Calculated properties

compound & symmetry & system & method & remark & result & expt. \\
\hline
YInN$_{2}$ & P3m1 & - & PBEsol & - & computed bandgap 0.5 eV & - \\
epsilon-ZrH$_{2}$ & I4/mmm & P = 5 GPa & PBEsol & - & density of electronic states g(E) within roughly 0.2 eV on either side of the Fermi level 0.177 states/eV per atom; average Fermi velocity 4.793 10⁵ m/s; elastic stiffness c11 276.0 GPa; elastic stiffness c12 110.3 GPa; elastic stiffness c13 130.9 GPa; elastic stiffness c33 174.9 GPa & - \\
NbAs & I4$_{1}$md & P = 10 GPa & PBE & - & cell volume per atom 17 Å3/atom & NbAs (I41md) at ambient pressure: volume 17.39 Å³/atom (diffraction) \\
TiNbCN & P4/mmm & - & PBEsol & without LO-TO splitting & maximum zone-center phonon frequency (no LO-TO splitting) 606 cm^-1 & - \\
Cu & Fm-3m & -0.8% biaxial strain in the (001) plane & vdW-DF-cx & - & density of electronic states g(E) within roughly 0.2 eV on either side of the Fermi level 0.286 states/eV per atom; average Fermi velocity 11.35 10⁵ m/s; direction-averaged ω$_{p}$ 9.301 eV; ω$_{p}$ (basal plane) 9.298 eV; ω$_{p}$ ∥ c 9.307 eV; bulk resistivity × MFP, directional mean 6.510 10⁻¹⁶ Ω m² & unstrained Cu (Fm-3m): plasma energy 9.3 eV (optical constants), plasma energy 9.3 eV (bulk, Drude parameter) \\
CaMgGe$_{2}$O$_{6}$ & R$\bar{3}$ & - & r2SCAN & - & computed E$_{g}$ (direct) 4.672 eV & - \\
body-centered cubic Nb & - & +1.5% (001) biaxial strain & LDA & - & density of electronic states g(E) within roughly 0.2 eV on either side of the Fermi level 1.477 states/eV per atom; average Fermi velocity 5.659 10⁵ m/s; average in-plane stress (σ$_{xx}$ + σ$_{yy}$)/2 (tensile > 0) 3.608 GPa & - \\
B19 WIr & - & +1.5% biaxial strain parallel to (001), zero out-of-plane strain & PBEsol & - & density of electronic states g(E) within roughly 0.2 eV on either side of the Fermi level 0.616 states/eV per atom; average Fermi velocity 5.770 10⁵ m/s; direction-averaged ω$_{p}$ 6.472 eV; bulk resistivity × MFP, directional mean 7.651 10⁻¹⁶ Ω m²; E$_{strained}$ − E$_{unstrained}$ 17.63 meV/atom; average in-plane stress (σ$_{xx}$ + σ$_{yy}$)/2 (tensile > 0) 12.36 GPa & - \\
Ti2Ag & I4/mmm & +1.5% biaxial strain in the (001) plane & PBEsol & - & strain perpendicular to the (001) plane -2.265 % & - \\
MgTiB$_{4}$ & Pmmm & - & PET-OMAD-S (machine-learned potential) & - & Hill-averaged shear modulus G$_{H}$ 184.5 GPa; Hill Young's modulus E$_{H}$ 409.8 GPa; max. Γ phonon freq. (computed cell) 872.0 cm^-1; MgB$_{2}$–TiB$_{2}$ mixing energy (P6/mmm endmembers as reference) 40.39 meV/atom; isotropic Poisson ratio (VRH) 0.111; polycrystalline longitudinal elastic wave velocity v$_{l}$ 10.81 km/s & - \\
NaNCO & R3m & - & MS2 & - & average electron effective mass 0.64 m_e & - \\
TaW & P4/mmm & periodic 3/3 multilayer & PBEsol & - & room-temperature resistivity 9 μΩ·cm & - \\
NaTl-type LiAl & - & P = 5 GPa & r2SCAN & - & computed bandgap 0.0 eV & LiAl (NaTl type, Fd-3m) at ambient pressure: band gap 0 eV (metallic, no gap) \\
V & Im$\bar{3}$m & +1% (001) biaxial strain & r2SCAN & doubtful & e-ph resistivity at room temperature (I ∥ ab) 31.62 μΩ·cm; ρ$_{ph}$(300 K) along c 30.90 μΩ·cm; EPC constant λ 1.907; electronic mean free path ℓ at room temperature 1.310 nm & unstrained V (Im-3m): resistivity 19.7 μΩ cm (polycrystal, 293 K, handbook value), resistivity 20.1 μΩ cm (298 K), electron–phonon coupling constant 0.6 (empirical, from tunnelling, Tc and specific heat) \\
Mg3ZnO4 & Pm-3m & - & PBE & - & cell volume per atom 10 Å3/atom & - \\
NaMgAs & P4/nmm & - & PET-MAD-S 1.6 (machine-learned potential) & - & average lattice thermal conductivity at room temperature 2.282 W/mK; phonon thermal conductivity perpendicular to the c-axis at room temperature 2.759 W/mK; c-axis lattice thermal conductivity at room temperature 1.328 W/mK; lattice thermal conductivity (κ$_{xx}$ + κ$_{yy}$ + κ$_{zz}$)/3 at room temperature with one isotope per element 2.333 W/mK & - \\
TiSiC2 & P-4m2 & - & HSEsol & - & computed bandgap 1.5 eV & - \\
CsCl-type TiAl & - & - & PBE & - & density of electronic states g(E) within roughly 0.2 eV on either side of the Fermi level 1.177 states/eV per atom; average Fermi velocity 2.734 10⁵ m/s & - \\
HfAu$_{2}$Al & Fm$\bar{3}$m & - & PBEsol & - & bulk modulus 160 GPa & - \\
3C-SiC & F$\bar{4}$3m & P = 20 GPa & PBEsol & - & isotropic Poisson ratio (VRH) 0.222; polycrystalline longitudinal elastic wave velocity v$_{l}$ 12.71 km/s; v$_{t}$ (polycrystal) 7.599 km/s; Debye temperature from elastic constants 1180 K & SiC (3C, F-43m) at ambient pressure: Debye temperature 1200 K (quoted as acoustic-phonon Debye temperature, approximate); SiC (cubic, F-43m) at ambient pressure: longitudinal speed of sound 11.2 km/s; SiC (phase not stated) at ambient pressure: transverse speed of sound 7.8 km/s (ceramic, armour-grade tile, density 3.154 g/cm3, ultrasonic); SiC (β, F-43m) at ambient pressure: Poisson's ratio 0.21 (ceramic) \\
NiAl & R$\bar{3}$m & - & PBEsol & - & computed bandgap 0.0 eV & NiAl (CsCl structure, Pm-3m): band gap 0 eV (metallic, no gap) \\
Li3As & P63/mmc & +2% uniaxial strain along [0001] & RPBE & - & E$_{strained}$ − E$_{unstrained}$ 1.720 meV/atom; σ$_{uniaxial}$ (tensile > 0) 1.480 GPa & - \\
Pd & Fm-3m & - & LDA & - & elastic stiffness c44 84.63 GPa; isotropic Poisson ratio (VRH) 0.388; polycrystalline longitudinal elastic wave velocity v$_{l}$ 4.932 km/s; v$_{t}$ (polycrystal) 2.107 km/s; Debye temperature from elastic constants 293.1 K & C44 71.7 GPa (single crystal, 300 K, adiabatic), Poisson's ratio 0.375, longitudinal speed of sound 4540 m/s (fcc, 293 K), transverse speed of sound 1900 m/s (fcc), Debye temperature 274 K (low-temperature value) \\
ZrO$_{2}$ & P4$_{2}$/nmc & +3% (001) biaxial strain & PBEsol & - & lattice parameter a 3.694 Å; unit-cell parameter c 5.121 Å; density 5.854 g/cm^3; nearest-neighbor distance averaged over all atoms 2.104 Å; d$_{min}$(O–first shell) 2.104 Å; longest O bond length in the first coordination shell 2.104 Å & unstrained ZrO2 (P42/nmc): a = 3.592, c = 5.179 Å (diffraction); unstrained ZrO2 (tetragonal, P42/nmc): density 6.1 g/cm³ (high-temperature form) \\